First-principles data

compound & symmetry & system & method & remark & result & experiment \\
\hline
MoTa & Cmmm & lattice fixed to that of WMo & MACE-MPA-0 (machine-learned potential) & - & frequency of the lowest Γ-point optical mode (negative values denote imaginary frequencies) 170.3 cm-1 & - \\
Cr3VB3C & Amm2 & under biaxial strain of -1.6% in the (001) plane & MACE-MPA-0 (machine-learned potential) & - & strain energy 9.273 meV per atom; average in-plane stress (tensile positive) -11.60 GPa & - \\
ordered Hf0.5Ti0.5N & P-6m2 & under uniaxial strain of -1% in the [1-100] direction & r²SCAN+rVV10 & - & electronic density of states near the Fermi level (within about 0.2 eV) 0.266 states/eV per atom & - \\
PbGe2 & P-3m1 & - & LAK & - & calculated bandgap 0.0 eV & - \\
PbSiGe2 & R3m & -1% uniaxial strain along [1-100] & LAK & - & electronic density of states near the Fermi level (within about 0.2 eV) 0.099 states/eV per atom & - \\
PbZrSr2O6 & P4/mmm & - & optB88-vdW & doubtful: it includes the strain energy of another functional's geometry & enthalpy of formation -2.8 eV per atom & - \\
cubic perovskite HfSrO3 & - & external pressure of 9 GPa & rSCAN & - & calculated bandgap 4.4 eV & HfSrO3 (cubic perovskite, Pm-3m) at ambient pressure: band gap 6.1 eV \\
SnPbSSe & R3m & - & r2SCAN & doubtful: the gap is so narrow that the bands may be inverted & directional harmonic mean hole mass ⟨1/mh*⟩⁻¹ 0.118 m_e & - \\
Si5C3Ge2 & R3m & +3% biaxial (0001) strain at constant perpendicular cell length & PBE & - & electronic density of states near the Fermi level (within about 0.2 eV) 0.207 states/eV per atom; average in-plane stress (tensile positive) 5.832 GPa & - \\
palmierite-type V2Sr3O8 & - & - & PBEsol & - & enthalpy of formation -2.9 eV per atom & - \\
wurtzite InSb & P63mc & +0.75% [0001]/[11-20] shear strain & PBE+D3(BJ) & - & calculated bandgap 0.0 eV & unstrained InSb (zincblende, F-43m): band gap 0.18 eV (298 K) \\
K2NiF4-type RuSr2O4 & - & under biaxial strain of +0.8% in the (001) plane & MACE-MPA-0 (machine-learned potential) & - & volume 14 A^3/atom & unstrained RuSr2O4 (I4/mmm): volume 13.60 Å³/atom (diffraction) \\
HfP2S6 & Fdd2 & - & PET-MAD-S 1.6 (machine-learned potential) & - & isotropic shear modulus μ (Hill approximation) 6.39 GPa; Hill-averaged Young's modulus 16.41 GPa; Hill-averaged Poisson ratio 0.284; speed of sound (longitudinal, polycrystalline) 2.701 km s⁻¹; transverse wave speed cT in a polycrystalline solid 1.484 km s⁻¹; elastic Debye temperature θD 163.2 K & - \\
Cd4MnS5 & R3m & -1% biaxial strain in the (0001) plane & LDA+U & - & magnetic moment per atom 0.5 μ_B/atom & - \\
ordered W0.5Mo0.5Te2 & - & freestanding sheet & PBE & - & ionization potential (IP) 4.8 eV & - \\
GaIn2As3 & I-4m2 & -2.4% biaxial (001) strain at constant perpendicular cell length & PBE & - & strain energy 13.27 meV per atom; average in-plane stress (tensile positive) -3.202 GPa & - \\
ordered Zr0.5Ti0.5Te2 & - & freestanding sheet, ε_biax = +1.5% in plane & LDA & doubtful & electronic density of states near the Fermi level (within about 0.2 eV) 0.325 states/eV per atom & - \\
VWS4 & - & freestanding sheet & PBEsol & - & electronic density of states near the Fermi level (within about 0.2 eV) 0.511 states/eV per atom & - \\
Al3B5Sb8 & P3m1 & - & r²SCAN+D3(BJ) & - & crystallographic density Dx 5.475 g/cc; average nearest-neighbor distance 2.257 angstrom; lattice constant a 3.720 angstrom; unit-cell parameter c 28.06 angstrom; average first-shell bond length around the Sb site 2.486 angstrom & - \\
MgZnO2 & R3m & - & PBEsol & - & calculated minimum direct band gap 1.608 eV & MgZnO2 (alloy, P63mc): band gap 4.5 eV (film) \\
ordered Sn0.5Ge0.5C7 & Amm2 & - & PBE & - & directional harmonic mean hole mass ⟨1/mh*⟩⁻¹ 0.413 m_e & - \\
Sn2RbAsBr2 & P-6m2 & - & PBEsol & - & isotropic shear modulus μ (Hill approximation) 12.91 GPa; Hill-averaged Young's modulus 34.07 GPa; C11 40.34 GPa; C12 24.36 GPa; C13 24.06 GPa; C33 61.84 GPa & - \\
Hf7CN6 & R-3m & under biaxial strain of -2% in the (0001) plane & PBEsol & - & volume 11 A^3/atom & - \\
Fe2BiScO6 & R3 & - & CHGNet 0.3.0 (machine-learned potential) & - & bulk modulus 105 GPa & - \\